Within revTPSS, Fe$_2$PtNi (space group Pmmm) (with the lattice vectors of Ru$_2$PtNi) is found to have a magnetic moment of 1.71 μ_B/atom.

Ca3Pb (space group Pm-3m) (-1.6% uniaxial strain along [001]) was studied in PBEsol (remark: doubtful), where its electronic DOS in a window of about ±0.2 eV centered on the Fermi energy equals 0.278 states/eV per atom.

Mg$_2$ZnO$_3$ (space group P$\bar{3}$m1) (-1.2% (0001) biaxial strain) was studied in PBEsol, where its volume per atom equals 9.3 Å³/atom.

Be (space group P6$_3$/mmc) (+1.6% (0001) biaxial strain) was studied in revPBE, where its wavenumber of the lowest-lying optical phonon at the Brillouin zone centre (negative if imaginary) equals 452.9 cm⁻¹.

Ag2ZnSnS4 (space group I-42m) (+2.4% biaxial strain in the (100) plane, other dimensions held) was studied in HSE06@PBE, where its theoretical band-gap energy equals 1.14 eV.

Within PBEsol, W$_2$NbCrN$_4$ (space group P3m1) (-1% (0001) biaxial strain) is found to have a volume per atom of 9.5 Å³/atom.

In$_3$GaSb$_4$ (space group Cm) (-0.5% (001) biaxial strain) was studied in PBE, where its length of lattice vector a equals 15.24 angstrom, its cell length b equals 4.605 angstrom, its cell length c equals 8.022 angstrom, its ρ equals 5.396 g/cm3, its average distance from each atom to its closest neighbor equals 2.779 angstrom and its d$_{min}$(Sb–first shell) equals 2.693 angstrom.

ThPt$_2$Ge$_2$ (space group P4/nmm) (-1% (001) biaxial strain) was studied in PBEsol, where its theoretical band-gap energy equals 0.00 eV.

When AgNiO2 (R-3m) at ambient pressure is measured, the volume is 11.45 Å³/atom (diffraction). Within PET-OMat-S (machine-learned potential), AgNiO2 (space group R-3m) (at 5 GPa) (remark: doubtful: it relaxed to a cell whose proportions differ from the given one's by over 8%) is found to have a volume per atom of 10.6 Å³/atom.

YSc4N5 (space group R-3m) was studied in PBE (remark: doubtful: it includes the strain energy of another functional's geometry), where its E$_f$ equals -1.84 eV/atom.

HfZr$_5$N$_6$ (space group C2/m) (uniaxial [010] strain of +0.5%) was studied in PBEsol, where its volume per atom equals 11.8 Å³/atom.

CaZnAsI (space group R3m) was studied in PET-MAD-S 1.6+D3(BJ) (machine-learned potential) (remark: doubtful: it relaxed to a cell whose proportions differ from the given one's by over 8%), where its polycrystalline shear modulus in the Voigt-Reuss-Hill approximation equals 13.28 GPa, its Young's modulus (Voigt–Reuss–Hill average) equals 34.59 GPa, its elastic modulus C$_{11}$ equals 92.06 GPa, its elastic modulus C$_{12}$ equals 22.74 GPa, its elastic modulus C$_{13}$ equals 7.06 GPa and its elastic modulus C$_{33}$ equals 36.57 GPa.